DFT results

We ran PBE0@PBE on an isolated sheet of BiSbSnTe4 (biaxial in-plane strain ε = +1.5%) and found that its calculated smallest direct gap is 1.599 eV. We ran HSE06@PBE on Ag2O7P2Pd (space group C2/c) ((010) in-plane biaxial strain of +2%, no out-of-plane cell relaxation) and found that its calculated smallest direct gap is 3.134 eV. We ran GW (G₀W₀@PBE) on ordered Sn0.5Si0.5C (space group P3m1) (ε_biax = -2.25% in the (0001) plane) and found that its calculated smallest direct gap is 2.914 eV. We ran HSE06 on InS (space group P63/mmc) and found that its calculated smallest direct gap is 1.691 eV. In the lab, InS (orthorhombic, Pnnm) shows a smallest direct gap of 2.58 eV (single crystal, 10 K, optical absorption). When diamond cubic Si (space group Fd-3m) is calculated with LDA, the calculated smallest direct gap is 2.538 eV. Experimentally, it has a smallest direct gap of 3.35 eV (crystalline silicon, E0' transition). When BrNa (space group Pm-3m) (at the lattice parameters of NaCl) is calculated with GW (G₀W₀@PBEsol), the calculated smallest direct gap is 6.329 eV. Experiment gives unstrained BrNa (NaCl structure, Fm-3m) a band gap of 7.5 eV (approximate value). We ran r²SCAN+rVV10 on Bi2STe2 (space group R-3m) (ε_biax = +3.6% in the (0001) plane) (remark: doubtful: the gap is so narrow that the bands may be crossed or inverted) and found that its calculated smallest direct gap is 0.132 eV. Measurements on unstrained Bi2STe2 (R-3m) find a band gap of 0.22 eV (polycrystal, from the Seebeck coefficient against temperature). When BaO6PbSn2 (space group P4/mmm) (under +1.2% shear between [110] and [001]) is calculated with PBEsol, the calculated smallest direct gap is 1.925 eV. We ran HSEsol on GeHf5N8 (space group Pm) and found that its calculated smallest direct gap is 2.352 eV. When N2ScY (space group P4/mmm) is calculated with PBEsol0, the calculated smallest direct gap is 1.631 eV. We ran PBE+SOC on an isolated sheet of ordered W0.5Mo0.5Se2 and found that its calculated smallest direct gap is 1.294 eV. We ran HSE06 on an isolated sheet of CaCl4Mg and found that its calculated smallest direct gap is 6.918 eV. We ran PBE0@PBE on MgSe8Y4Zn (space group F-43m) and found that its calculated smallest direct gap is 2.257 eV. We ran HSE06@PBE on BN (space group P63/mmc) ((0001) in-plane biaxial strain of +1%, no out-of-plane cell relaxation) and found that its calculated smallest direct gap is 4.831 eV. In experiments on BN (hexagonal (layered), P63/mmc), the smallest direct gap is 6.42 eV (film, 300 K, photocurrent excitation spectroscopy). We ran HSE06@PBE on MgO3Zr (space group Cm) (ε_biax = -2.4% in the (001) plane) and found that its calculated smallest direct gap is 4.840 eV. We ran HSE06@PBE on BrCsIK (space group P4mm) (ε_biax = -2% in the (100) plane) and found that its calculated smallest direct gap is 5.008 eV.